Calculated properties

Calculations on rubidium nickel chloride [P6_3/mmc] with revPBE yield a magnetization M of 0.40 μ_B/atom.
Calculations on Pb2ZrSnO6 [P4/mmm] (on the lattice of Ba2ZrSnO6) with HSE06@PBE yield a theoretical E_gap of 3.42 eV.
Calculations on ordered InAs0.5P0.5 [P-4m2] (+1% strain applied along the [001] axis) with PBE (remark: without LO-TO splitting) yield an ω_max(Γ) of 278 cm⁻¹.
Calculations on tin monoxide [Pmn2_1] with rev-vdW-DF2 yield a cell volume per atom of 19.0 Å^3/atom. As measured, SnO (P4/nmm) has a volume of 17.48 Å³/atom (diffraction).
Calculations on germanium selenide [P6_3mc] with rVV10 yield a relative energy E_rel (reference: Pnma structure) of 124.9 meV atom⁻¹.
With optB88-vdW, we obtain for ordered W0.5Mo0.5Se2 [P-6m2] a single-crystal elastic constant C33 of 46.28 GPa, a single-crystal elastic constant C44 of 11.47 GPa and a Poisson's ratio from the Hill-averaged bulk and shear moduli of 0.239.
With PBE, we obtain for scandia [R3m] (-2.4% strain applied along the [11-20] axis) a hole conductivity effective mass (directional harmonic mean) of 0.965 m_e, a ΔE vs. the undeformed cell of 3.226 meV atom⁻¹ and an applied uniaxial stress (σ > 0 for tension) of -3.353 GPa.
Calculations on 3R graphite (carbon) ((0001) biaxial strain, ε = +1.5%) with LDA yield an average in-plane stress (tensile positive) of 18.89 GPa.